Compound & Symmetry & Case & Theory & Remark & Result & lab value \\
\hline
Au6CuAl2 & Fmmm, #69 & (001) surface, 18.6 Å film & PBEsol & - & surface energy 1.2 J/m^2 & - \\
MgNi2H3 & Cmce & (110) surface, 4.0 Å film & PBEsol & - & surface energy 1.1 J/m^2 & - \\
Ca2LaAg2Ge2 & - & (11-20) surface slab, about 11 Å thick (on the ordered crystal's own axes), with Li for the outermost Ag & PBEsol & - & N(E) within ~0.2 eV of EF 0.489 states/eV per atom & - \\
Ga8As5Sb3 & Pmm2, #25 & germanium atom occupying an arsenic lattice site (Ge_As) (site 1 of 4), 1 in 10 & r²SCAN & - & a-axis lattice constant 4.103 Å; lattice parameter b 8.277 Å; c-axis lattice parameter 11.75 Å; ⟨d⟩ from the doped site to its 4 NNs 2.434 Å; lattice volume change on a per-atom basis -0.030 % & - \\
BeHgZn2S4 & R3m & - & MACE-MPA-0 (machine-learned potential) & - & enthalpy of formation -0.6 eV/atom & - \\
V3W2Mo3 & Immm, #71 & (100) surface, 6.1 Å film & HISS & doubtful: it includes the strain energy of another functional's geometry & surface energy 3.8 J/m^2 & - \\
KMgAuSe2 & P2/c & neutral O interstitial, 30-atom cell, from the pure elements & r²SCAN & - & E_f -1.1 eV & - \\
Sr2MgBi2 & Cmc21 & (100) surface, 9.7 Å film & r²SCAN & - & surface energy 0.7 J/m^2 & - \\
AuInSn & P4_2/mmc, #131 & aluminum atom occupying a tin lattice site (Al_Sn), 1 in 8 & HSE06 & doubtful & substitution energy -0.2 eV & - \\
TaN & P-62m & Ir substituting for Ta (6-fold site), 1 in 18 & HSE06 & - & substitution energy 5.1 eV & - \\
Ba2ZnO3 & C2/c, #15 & arsenic atom occupying an oxygen lattice site (As_O) (site 1 of 4), 1 in 12 & MACE-MPA-0 (machine-learned potential) & doubtful: it relaxed to a cell whose proportions differ from the given one's by over 8% & substitution energy 4.2 eV & - \\
Fe2Si8As3P5 & P1 & - & r²SCAN & - & enthalpy of formation -0.2 eV/atom & - \\
nickel perrhenate & P-3m1, #164 & - & r²SCAN+rVV10 & - & a-axis lattice constant 5.643 Å; c-axis lattice parameter 5.979 Å & a = 5.672 Å (single crystal, 295 K, single-crystal X-ray diffraction) \\
Al5P3AsSb & R3m, #160 & germanium atom occupying a phosphorus lattice site (Ge_P) (site 2 of 3), 1 in 12 & r²SCAN & doubtful: the moment doesn't fit the electron count, so bands are partly filled on this k-mesh & net μ_spin per cell 0.556 μB; highest spin moment of any atom 0.049 μB & - \\
Al8PAs7 & R3 & neutral P interstitial, 64-atom cell & HLE16 & - & net μ_spin per cell 1 μB; highest spin moment of any atom 0.245 μB & - \\
Au2Ag & Cmcm, #63 & neutral silver interstitial (Ag_i), 36-atom cell & r²SCAN & doubtful & N(E) within ~0.4 eV of EF 0.254 states/eV per atom & - \\
ZrZn3 & P6_3/mmc, #194 & - & HSE06 & - & computed bandgap energy 0.0 eV & - \\
Au4Si & C222_1, #20 & (001) surface, 11.7 Å film & LDA & doubtful: it includes the strain energy of another functional's geometry & surface energy 1.2 J/m^2 & - \\
Hf8C5N3 & R-3m & neutral Hf vacancy (next to 4 C and 2 N), 32-atom cell, from the pure elements & HSE06 & doubtful: it includes the strain energy of another functional's geometry & E_f 7.0 eV & - \\
α-germanium nitride & - & rhenium atom occupying a germanium lattice site (Re_Ge) (site 2 of 2), 1 in 12 & MACE-MPA-0 (machine-learned potential) & - & substitution energy 2.8 eV & - \\
Hf2TiSnTe6S2 & P2/m & - & SOGGA & - & computed bandgap energy 0.0 eV & - \\
Au8Sn2SiGeSb4 & C2/m, #12 & - & r²SCAN-L & - & N(E) within ~0.4 eV of EF 0.417 states/eV per atom & - \\
Pb7Bi4Se13 & P-1, #2 & neutral selenium antisite on the bismuth site (Se_Bi) (site 1 of 2), 48-atom cell & r²SCAN & doubtful & net μ_spin per cell 0.111 μB; highest spin moment of any atom 0.027 μB & - \\
Pd4GaAl3 & R3 & neutral Ga-on-Pd antisite (13-fold site), 32-atom cell & r²SCAN & - & average outward displacement of the defect's nearest neighbors 0.029 Å; largest displacement magnitude among host-lattice atoms 0.131 Å & - \\
GaBAs2 & P3m1 & (11-20) surface, 11.0 Å film & PET-OMat-S+D3(BJ) (machine-learned potential) & - & surface energy 0.6 J/m^2 & - \\
Tl2ZrSe3 & P2_1/m, #11 & - & HSE06 & - & closest atom–atom distance 2.590 Å & - \\
FeSeO4 & Pmn21 & - & HSE06 & not the ground state & mean atomic volume 12 Å³/atom & - \\
Ba2CuO3 & Immm, #71 & arsenic atom occupying an oxygen lattice site (As_O) (next to 2 Cu), 1 in 15 & r²SCAN & - & a-axis lattice constant 3.933 Å; lattice parameter b 4.313 Å; c-axis lattice parameter 12.98 Å; ⟨d⟩ from the doped site to its 2 NNs 2.397 Å; lattice volume change on a per-atom basis 7.585 % & - \\
B3Si & Imma & - & GW (G0W0@r²SCAN) & - & computed maximum bandgap in the neighbourhood of the Fermi energy 2.037 eV; computed occupied-unoccupied gap 2.037 eV & band gap 2.0 eV (diffuse reflectance) \\
Ba2As & I4/mmm, #139 & (100) surface, 12.3 Å film & PBEsol & - & E_vac − EF 2.3 eV & - \\
Ba3SrNb2O9 & P-3m1, #164 & arsenic atom occupying a niobium lattice site (As_Nb), 1 in 4 & HSE06 & - & a-axis lattice constant 5.887 Å; c-axis lattice parameter 7.548 Å; ⟨d⟩ from the doped site to its 3 NNs 1.777 Å; lattice volume change on a per-atom basis -3.358 % & - \\
CuMo7N8 & Aem2, #39 & middle pair & HSE06 & doubtful: it includes the strain energy of another functional's geometry & defect pairing energy (negative when pairing is favourable) -0.368 eV & - \\